First-principles data

crystal & symmetry & measured & theory & result \\
\hline
K₃TaO₄ & P6̄2m, No. 189 & - & HSE06 & calculated least direct gap 4.77 eV; calculated band gap with spin-orbit coupling 4.52 eV \\
AlGeS₃ & R3̄, No. 148 & - & HSE06 & calculated least direct gap 3.10 eV \\
KP₈ & P1̄, No. 2 & - & HSE06 & calculated least direct gap 2.66 eV \\
CdGaPS & R3m, No. 160 & - & HSE06 & calculated least direct gap 2.13 eV \\
CsHfOF₃ & P6̄2m, No. 189 & - & r2SCAN+rVV10 & calculated least direct gap 5.46 eV \\
lithium trifluoroberyllate & R3̄, No. 148 & - & HSE06 & calculated least direct gap 9.85 eV \\
barium selenite & P2₁/m, No. 11 & - & HSE06+D3 & calculated least direct gap 5.28 eV; density 5.21 g/cm³; energy above competing phases -136 meV/atom \\
Cs₂TlSb & Fm3̄m, No. 225 & - & HSE06 & calculated least direct gap 1.03 eV; density 5.38 g/cm³; energy above competing phases 269 meV/atom \\
InS & I4/mmm & InS (orthorhombic, Pnnm): smallest direct gap 2.58 eV (single crystal, 10 K, optical absorption) & HSE06 & calculated least direct gap 1.66 eV \\
InGeSbO₆ & P312, No. 149 & - & HSE06 & calculated least direct gap 3.65 eV \\
Na₂Ca₅I₁₂ & C2/m, No. 12 & - & r2SCAN & calculated least direct gap 4.03 eV \\
LiInTiS₄ & Imma, No. 74 & - & HSE06 & calculated least direct gap 1.51 eV \\